formula  space group  system  expt.  functional  calculated lowest direct bandgap [eV]
CdTe  -  -  band gap 1.45 eV (298 K)  HSE  1.412
ordered Zr0.5Ti0.5O2(100) slab  #12  10.1 Å thick  bulk Zr0.5Ti0.5O2 (alloy, Pbcn): band gap 3.65 eV (diffuse reflectance at room temperature)  GGA-PBEsol  2.131
3R-WS2  -  free-standing 2D crystal, 4-layer-thick film  bulk WS2 (3R, R3m): smallest direct gap 2.06 eV (77 K, A exciton transition energy, exciton binding not added)  GGA-PBE  1.690
GaN  -  -  band gap 3.44 eV (2H, direct)  HSE06@PBE  2.927